First-principles data

We ran r2SCAN on Ca2BaS3 (Immm) (remark: without LO-TO splitting) and found that its top optical phonon is 253 cm⁻¹.
When Ga2In2As3Sb (Amm2) is calculated with PBEsol (remark: without LO-TO splitting), the top optical phonon is 233 cm⁻¹.
We ran PBEsol on BaCd2F6 (Immm) (remark: without LO-TO splitting) and found that its top optical phonon is 374 cm⁻¹.
When Nb3W4 (I4/mmm) is calculated with HSE06 (remark: without LO-TO splitting), the top optical phonon is 269 cm⁻¹.
We ran PBEsol on ScAsS2 (P1) (remark: without LO-TO splitting) and found that its top optical phonon is 366 cm⁻¹.
When SrFe2S4 (I4/m) is calculated with HSE03 (remark: without LO-TO splitting), the top optical phonon is 394 cm⁻¹.
When MoSeTe (P-3m1) is calculated with BEEF-vdW (remark: without LO-TO splitting), the top optical phonon is 279 cm⁻¹.
When Co4IrMn (F-43m) is calculated with PBEsol (remark: without LO-TO splitting), the top optical phonon is 408 cm⁻¹.
We ran MACE-MPA-0+D3(BJ) (machine-learned potential) on AsSI (P21/m) (on the lattice of AsSBr) (remark: without LO-TO splitting) and found that its top optical phonon is 313 cm⁻¹.
When SnPd2Y (Fm-3m) (at 2.5 GPa) is calculated with HSEsol (remark: without LO-TO splitting), the top optical phonon is 184 cm⁻¹.
We ran r2SCAN on SrAg3Ga (I4mm) (remark: without LO-TO splitting) and found that its top optical phonon is 184 cm⁻¹.
When VFeF6 (Fm-3m) (on the lattice of FeNbF6) is calculated with PET-OMat-S (machine-learned potential) (remark: without LO-TO splitting), the top optical phonon is 551 cm⁻¹.
As measured, CdTe (F-43m) at ambient pressure has a highest zone-centre phonon of 141 cm⁻¹ (Raman scattering). When wurtzite CdTe (P6_3mc) (at 4 GPa) is calculated with LDA (remark: without LO-TO splitting), the top optical phonon is 173 cm⁻¹.
We ran rVV10 on Pb2SrO2Br2 (C2/m) (on the lattice of SrPb2O2Cl2) (remark: without LO-TO splitting) and found that its top optical phonon is 408 cm⁻¹.
When fluorite-type FeSi2 (+3.6% biaxial strain in the (001) plane) is calculated with HSE06 (remark: without LO-TO splitting), the top optical phonon is 345 cm⁻¹.
Experiment gives unstrained Se (P3221) a highest zone-centre phonon of 237 cm⁻¹ (Raman-active A1 mode). We ran MACE-MPA-0+D3(BJ) (machine-learned potential) on t-Se (-0.75% uniaxial strain along [1-100]) (remark: without LO-TO splitting) and found that its top optical phonon is 205 cm⁻¹.